With LDA, we obtain for okayamalite (Ca2B2SiO7) (+1% uniaxial strain along [100]) a mean electron effective mass of 0.59 electron masses. Calculations on orthorhombic lithium superoxide (No. 58) with HSEsol yield a calculated band gap of 0.00 eV. Calculations on trigonal Hf2MoSe3Te3 (No. 156) with LDA yield a volume of 24.1 Å³ per atom. With PBEsol, we obtain for hexagonal Co7Ag (No. 187) (+2.4% uniaxial strain along [11-20], other dimensions held) a calculated band gap of 0.00 eV. Calculations on tetragonal Rh6CoNiAl8 (No. 139) (+1.5% biaxial strain in the (001) plane) with r2SCAN yield a lattice constant a of 4.248 Å, a lattice constant c of 23.14 Å, a density of 7.565 g/cm³, a mean distance to the nearest neighbour of 2.557 Å, a shortest distance from Ni to its first shell of neighbours of 2.512 Å and a longest distance from Ni to its first shell of neighbours of 2.512 Å. With PBEsol+SOC, we obtain for tetragonal FeIr2Zn (No. 123) (remark: not the ground state) a net magnetic moment of 0.41 μB per atom. Calculations on orthorhombic Ti3SiGe (No. 63) with HSE06 yield a formation energy of -0.46 eV per atom. With r2SCAN, we obtain for orthorhombic Cs3AuGe4 (No. 59) (+2.4% biaxial strain in the (001) plane) a volume of 38.3 Å³ per atom. Experimentally, unstrained Cs3AuGe4 (Pmmn) has a volume of 35.69 Å³/atom (diffraction). With PET-OMat-S (machine-learned potential), we obtain for monoclinic FeCo3Pd3 (No. 8) a volume of 13.1 Å³ per atom. With rev-vdW-DF2, we obtain for orthorhombic Cr2Te2BrI (No. 25) (spins alternating (110) planes) a volume of 27.8 Å³ per atom. Calculations on HfCo3Si4 (Pm) with PET-OMat-S (machine-learned potential) (remark: doubtful: it relaxed to a cell whose proportions differ from the given one's by over 8%) yield a formation energy of -0.43 eV per atom. With r2SCAN-L, we obtain for trigonal KInMo2O8 (No. 164) (remark: doubtful) a mean electron effective mass of 3.29 electron masses.